DFT results

compound  symmetry  case  experimental value  theory  result
MnCrF4  Cmmm  -  -  PBEsol  density 4.051 g/cm³; mean distance to the nearest neighbour 2.024 Å; lattice constant a 6.644 Å; lattice constant b 6.720 Å; lattice constant c 3.359 Å; mean distance from the Cr site to its 6 nearest neighbours 2.071 Å
hexagonal Ru2Ta4C3N3  P-62m  (10-10) plane strained biaxially by +1.5%  -  PET-OMAD-S (machine-learned potential)  volume 10.7 Å³ per atom
trigonal GeBi4Te7  P-3m1  -  formation enthalpy = -231.7 kJ/mol (powder, 298 K, EMF of concentration cells)  vdW-DF  formation energy -0.23 eV per atom
trigonal Al3Ga3N4Sb2  P3m1  P = 4 GPa  -  LDA  volume 14.3 Å³ per atom
monoclinic Zr2HfSiO8  C2/m  -1% strain applied along the [100] axis  -  PBEsol  longest distance from O to its first shell of neighbours 2.114 Å; mean transverse strain 0.335 %
orthorhombic Co3Rh  Pmm2  +3% strain along [001], no Poisson relaxation  -  PBE  magnetic moment 1.44 μB per atom
MgCdSc4O8  F-43m  on the lattice of MgCdIn4O8  -  PBEsol  static dielectric constant 20.3
orthorhombic SnSiO4  Pmn2_1  biaxially strained by +1.5% in the (100) plane, cell otherwise fixed  -  HSE06@PBE  calculated smallest direct gap 3.529 eV